[GGA-PBE] Li2AgPb in F-43m: net magnetic moment μ = 0.00 μB/atom
[isotropic Eliashberg theory in PBEsol] Ca2Rh3As in R-3m: superconducting transition temperature from isotropic Eliashberg theory = 0.3 K
[spin-polarised G₀W₀@HSE06] CdCrF4 in P21/c, start: HSE06: energy of the lowest unoccupied d state relative to the CBM (G0W0 on HSE06) = 2.22 eV
[r²SCAN+rVV10] Al3O4F in P-1, (0001) face: ionization potential (semilocal DFT) = 9.17 eV, electron affinity (semilocal DFT) = 1.95 eV
[G₀W₀@r²SCAN, before the exciton] Ba2CaMoO6 in Fm-3m: calculated Eg (G0W0, no excitonic correction) = 3.83 eV
[r²SCAN] RbPt2Ge2 in I4/mmm: enthalpy of formation = -0.48 eV/atom
[r²SCAN+rVV10] cubic CsSrCl3 in Pm-3m: V/N = 35.6 Å³/atom
[r²SCAN] Cs4Na2Ir2O9 in Fmmm: enthalpy of formation = -1.21 eV/atom
[r²SCAN] Y3Mg3Co4 in Cmmm: enthalpy of formation = -0.09 eV/atom
[r²SCAN] LiLaSnP2 in P21/c: net magnetic moment μ = 0.00 μB/atom
[GGA-PBE] Cr3Ru5As4 in Pm: V/N = 14.6 Å³/atom
[GGA-PBE] TaW3 in P4/mmm: calculated energy band gap = 0.00 eV
[r²SCAN] NaBO2 in P21/c: V/N = 11.0 Å³/atom [lab value: NaBO2 (R-3c): volume = 11.08 Å³/atom (diffraction)]
[HSE06] Ba3Lu2Hf3O12 in P21/m, no spin: enthalpy of formation = -3.42 eV/atom
[GGA-PBE] Lu3SnN in Pm-3m: V/N = 20.4 Å³/atom
[GGA-PBE] Li2CaMnF6 in R3: maximum local magnetic moment = 4.17 μB, magnetization = 0.00 T, lowest energy among non-FM spin configurations, referenced to FM = -20 meV per magnetic atom